Calculations on orthorhombic HfZr2VN4 (No. 25) (uniaxial strain ∥ [010]: -2.4%) with DFT-PBE yield a density of states within about 0.2 eV of the Fermi level of 0.470 states/eV per atom, a spin polarisation near the Fermi level of 25.86 %, a largest spin moment on one atom of 1.385 μB, an energy relative to the unstrained cell of 11.65 meV/atom and a uniaxial stress, positive in tension of -13.69 GPa.
Calculations on orthorhombic HfZr3O8 (No. 38) with DFT-PBE yield a lattice constant a of 3.615 Å, a lattice constant b of 7.226 Å, a lattice constant c of 10.54 Å, a density of 7.001 g/cm³, a mean distance to the nearest neighbour of 2.074 Å and a shortest distance from Hf to its first shell of neighbours of 2.064 Å.
Calculations on rhombohedral NaScPBr (No. 160) with DFT-PBE yield a static dielectric constant of 17.
With DFT-r2SCAN, we obtain for monoclinic Pb6S5Se (No. 12) (at p = 4 GPa) a theoretical band gap of 0.4 eV.
Calculations on tetragonal Sr2MnFeO6 (No. 123) ((001) plane strained biaxially by -0.75%) with DFT-PBE yield a net magnetic moment of 0.7 μB/atom.
Calculations on MgCu2SiSe4 (Pmn21) (-3% uniaxial strain along [100]) with DFT-r2SCAN yield a mean electron effective mass of 0.17 m_e.
With PET-OMat-S (machine-learned potential), we obtain for monoclinic Co3Pd4Ni3 (No. 8) a formation energy of 0.0 eV/atom.
With PBE+D3(BJ), we obtain for rock-salt RbBr (No. 225) (uniaxial strain ∥ [001]: -1%) a volume of 40 Å³/atom. Experimentally, unstrained RbBr (Fm-3m) has a volume of 40.65 Å³/atom (diffraction).
Calculations on rhombohedral Na2TaNbO6 (No. 146) (uniaxial strain ∥ [0001]: -0.5%) with DFT-PBE yield a volume of 12 Å³/atom.
With DFT-PBE, we obtain for MgZnSe2 (R3m) (at 4.5 GPa) a hole mass (harmonic mean over directions) of 0.328 m_e.
Calculations on monoclinic YScTa2O8 (No. 5) ((001) plane strained biaxially by +1.5%) with RPBE yield a theoretical smallest direct gap of 3.934 eV.
Calculations on ScAlN2 (C2/m) (+1.6% biaxial strain in the (010) plane) with DFT-PBEsol yield a static dielectric constant of 54.
Calculations on monoclinic Co2GeSi (No. 4) with DFT-r2SCAN yield a volume of 11 Å³/atom.
With DFT-PBE, we obtain for rhombohedral AgMo3 (No. 166) a volume of 16 Å³/atom.
Calculations on tetragonal Pb2SnRuO6 (No. 123) with WC (remark: doubtful) yield a net magnetic moment of 0.1 μB/atom.
With GW (G0W0 from PBE), we obtain for rhombohedral Ga2SeS (No. 160) a theoretical smallest direct gap of 2.062 eV.